When Mo1 Re1 S4 (space group Cm) is calculated with r2SCAN+rVV10, the density of states N(E) averaged over approximately EF ± 0.2 eV is 0.442 states/eV per atom.

We ran rSCAN on ScB3N4 (space group P-43m) and found that its cell volume per atom is 8 Å3/atom.

When 1T-HfSe2 (at 3 GPa) is calculated with r2SCAN+D3(BJ), the volume change is -7.178 %.

When Mn1 Se4 Sr1 Ti1 (space group Imma) is calculated with DFT (LDA), the density of states N(E) averaged over approximately EF ± 0.4 eV is 0.284 states/eV per atom, the spin polarisation near the Fermi level is 41.42 % and the max. atomic spin moment ms is 4.275 Bohr magnetons.

We ran vdW-DF on VSnS4 (space group P-3m1) (remark: without LO-TO splitting) and found that its highest-frequency Γ mode without LO–TO splitting is 354 cm⁻¹.

We ran DFT-PBE on Pd2Ni2PtSi3 (space group Pm) and found that its density of states N(E) averaged over approximately EF ± 0.2 eV is 0.459 states/eV per atom.

When MnTi2S2Se2 (space group C2/m) is calculated with DFT-PBEsol, the magnetic moment is 0.5 μ_B/atom.

We ran hybrid DFT (HSE06) on Cu2 In1 O4 Sc1 (space group P-3m1) (-1% strain applied along the [1-100] axis) and found that its calculated band gap is 1.9 eV.

When Ga5 La2 Ni5 (space group Amm2) is calculated with DFT-PBE, the a is 5.209 angstrom, the unit-cell edge length b is 9.702 angstrom and the lattice parameter c is 8.050 angstrom.

When Se4 Sn3 Te2 (space group P-3m1) is calculated with rev-vdW-DF2, the a is 3.941 angstrom, the lattice parameter c is 18.77 angstrom, the crystal density is 6.097 g cm⁻³ and the average nearest-neighbor distance is 2.828 angstrom.

When Au2 Ba1 Mn1 (space group P4/mmm) (-1% (110) biaxial strain) is calculated with DFT-PBEsol, the density of states N(E) averaged over approximately EF ± 0.2 eV is 0.657 states/eV per atom, the mean magnitude of the group velocity on the Fermi surface is 4.852 10⁵ m/s, the spin polarisation near the Fermi level is -42.77 %, the max. atomic spin moment ms is 3.860 Bohr magnetons, the E_strain is 2.192 meV/atom and the direction-averaged in-plane stress σip (positive for tension) is -1.520 GPa.

When Fe1 Ni3 Zr2 (space group R-3m) is calculated with EAM (force field), the elastic constant C44 is 61.17 GPa, the Poisson's ratio (Hill) is 0.304, the longitudinal acoustic velocity (polycrystalline average) is 5.530 km s⁻¹, the isotropic aggregate VS is 2.936 km s⁻¹ and the Debye characteristic temperature from elastic data is 410.2 K.

When As2 Ga1 Sc1 (space group P3m1) (at 4 GPa) is calculated with DFT-PBE, the a is 4.086 angstrom, the lattice parameter c is 6.902 angstrom, the crystal density is 4.402 g cm⁻³, the average nearest-neighbor distance is 2.492 angstrom and the average nearest-neighbor distance at the 4-coordinate Ga site is 2.485 angstrom.

Experiment gives unstrained Br1 K1 O3 (R3m) a volume of 16.95 Å³/atom (diffraction). When Br1 K1 O3 (space group R3m) (+2.4% strain applied along the [1-100] axis) is calculated with PET-OMat-S (machine-learned potential), the cell volume per atom is 19 Å3/atom.

We ran RPBE on As1 Bi1 Hf3 P1 Ru3 (space group P-6) (at 2.5 GPa) and found that its calculated band gap is 0.0 eV.

We ran DFT (r2SCAN) on Ir2 O8 Ta1 W1 (space group Cmm2) and found that its crystal density is 10.70 g cm⁻³, its average nearest-neighbor distance is 1.962 angstrom, its a is 6.578 angstrom, its unit-cell edge length b is 6.632 angstrom, its lattice parameter c is 6.239 angstrom and its average nearest-neighbor distance at the 6-coordinate Ir site is 2.059 angstrom.

When HgZn7Se4S4 (space group Pm) (-1% biaxial strain in the (001) plane) is calculated with DFT-PBE, the cell volume per atom is 22 Å3/atom.

Measurements on ZrAl3 (tetragonal, I4/mmm) at ambient pressure find a density of 4.1 g/cm³. Measurements on ZrAl3 (I4/mmm) at ambient pressure find a = 4.006, c = 17.284 Å (diffraction). When tetragonal ZrAl3 (at 5 GPa) is calculated with DFT (r2SCAN), the a is 3.945 angstrom, the lattice parameter c is 16.96 angstrom, the crystal density is 4.333 g cm⁻³, the average nearest-neighbor distance is 2.789 angstrom, the minimum distance from Zr to its nearest neighbors is 2.790 angstrom and the maximum first-shell bond length around zirconium is 2.973 angstrom.

When Al1 As2 Ga3 P2 (space group Cm) (-1.5% strain applied along the [001] axis) is calculated with PBE+D3(BJ), the calculated smallest direct gap is 1.263 eV.

When Sr2AgAuBi2 (space group P-6m2) is calculated with optB88-vdW (remark: doubtful: it includes the strain energy of another functional's geometry), the formation enthalpy is -0.7 eV per atom.

When Ge3 La2 Mg1 Si3 (space group Amm2) is calculated with SevenNet-0 (machine-learned potential) (remark: doubtful: it relaxed to a cell whose proportions differ from the given one's by over 8%), the formation enthalpy is -0.3 eV per atom.

When Li2 O6 Ta1 V1 (space group R3) (+1% strain applied along the [0001] axis) is calculated with MACE-MPA-0 (machine-learned potential), the cell volume per atom is 10 Å3/atom.

When N1 Nb1 Ta1 (space group P4/nmm) (-0.8% strain applied along the [110] axis) is calculated with DFT-PBEsol, the a is 3.113 angstrom, the lattice parameter c is 7.933 angstrom, the crystal density is 12.44 g cm⁻³, the average nearest-neighbor distance is 2.207 angstrom, the minimum distance from N to its nearest neighbors is 2.205 angstrom and the maximum first-shell bond length around nitrogen is 2.232 angstrom.

We ran DFT-PBE on Al8 As1 P7 (space group R3m) (+1.5% (0001) biaxial strain) and found that its harmonic mean of the directional hole effective masses is 0.416 m₀, its E_strain is 5.126 meV/atom and its direction-averaged in-plane stress σip (positive for tension) is 2.579 GPa.